| Crystal | Symmetry | Case | Theory | Remark | Highest optical phonon frequency at Γ [cm⁻¹] | lab value |
|---|---|---|---|---|---|---|
| Pt2Mo-type Ni2V | - | +2% strain applied along the [001] axis | r2SCAN | without LO-TO splitting | 277 | - |
| Mg3Sn3S2Se4 | P-3m1 | - | PBEsol | without LO-TO splitting | 315 | - |
| AgAl4LaS8 | R3m, no. 160 | - | PET-OMat-S (machine-learned potential) | without LO-TO splitting | 447 | - |
| AlCoIrNi | Pmmm | - | r2SCAN | doubtful; without LO-TO splitting | 332 | - |
| AlBAs2 | P-4m2, no. 115 | - | r2SCAN | without LO-TO splitting | 630 | - |
| NiZr3O | Cmcm, no. 63 | - | r2SCAN | without LO-TO splitting | 418 | - |
| Fe2BaC2 | I4/mmm, no. 139 | - | PBEsol | without LO-TO splitting | 628 | - |
| Lu2Rh2Sb | Immm | - | PET-OMat-S (machine-learned potential) | without LO-TO splitting | 198 | - |
| PtPd2Cu | Cmmm | - | HISS | without LO-TO splitting | 243 | - |
| PbSnAu2Ag2O4 | C2, no. 5 | biaxial ε_∥ = +1%, (001) plane | r2SCAN | without LO-TO splitting | 550 | - |
| Sr3AsCl3 | Pm-3m | - | PBEsol | without LO-TO splitting | 179 | - |
| gupeiite (Fe3Si) | - | - | PET-OMat-S (machine-learned potential) | without LO-TO splitting | 337 | - |
| MgCa2N2 | C2/m, no. 12 | biaxial ε_∥ = -0.5%, (001) plane | HSE06 | without LO-TO splitting | 577 | - |
| ZrNi6Al | P4/mmm | -3% biaxial strain in the (110) plane | PBEsol | without LO-TO splitting | 363 | - |
| RhBaO2 | Cmcm, no. 63 | - | MACE-MPA-0 (machine-learned potential) | without LO-TO splitting | 501 | - |
| B2NP | P3m1 | at 16 GPa | PBEsol | without LO-TO splitting | 1010 | - |
| CsCuO | Cmcm | - | PBEsol | without LO-TO splitting | 623 | - |
| Hf2VIrO8 | Cmm2 | - | PBEsol | without LO-TO splitting | 795 | - |
| Cd3Hg2Se5 | I-4m2 | -2% uniaxial strain along [100] | MACE-MPA-0+D3(BJ) (machine-learned potential) | without LO-TO splitting | 191 | - |
| CdPb3Te4 | Pmmm, no. 47 | - | PBEsol | without LO-TO splitting | 115 | - |
| Li2CdGeSe2Te2 | Fmm2 | +1% biaxial strain in the (010) plane | r2SCAN | without LO-TO splitting | 350 | - |
| PdAl | P213 | +1.5% shear strain between [110] and [001] | MEAM (force field) | without LO-TO splitting | 313 | - |
| CdIn2SnN4 | I-42m | - | PET-OMat-S (machine-learned potential) | without LO-TO splitting | 594 | - |
| Au2BaSiSe2Te2 | C2, no. 5 | using the BaAg2SiSe2Te2 cell parameters | PBEsol | without LO-TO splitting | 386 | - |
| Al3Ti6C2N | Cm, no. 8 | biaxial ε_∥ = +2.4%, (010) plane | r2SCAN | without LO-TO splitting | 684 | - |
| In2RuFeSc2 | Amm2, no. 38 | +3.6% strain applied along the [100] axis | SOGGA | without LO-TO splitting | 284 | - |
| HfSn2O6 | P-31m | - | r2SCAN | without LO-TO splitting | 725 | - |
| 3R-AlAgO2 | - | biaxial ε_∥ = +1.6%, (0001) plane | r2SCAN | without LO-TO splitting | 700 | unstrained AlAgO2 (3-layer polytype, R-3m): highest zone-centre phonon 711 cm⁻¹ (powder, Raman) |
| GaSrAs | P3m1, no. 156 | - | BEEF-vdW | without LO-TO splitting | 187 | - |
| W2Ti2Si3Ge | Pm | - | PET-OMAD-S (machine-learned potential) | without LO-TO splitting | 428 | - |
| zinc-blende BeS | F-43m, no. 216 | biaxial ε_∥ = +1%, (110) plane | PBEsol | without LO-TO splitting | 568 | - |
| Zr2N2Te | P63/mmc | - | r2SCAN | without LO-TO splitting | 599 | - |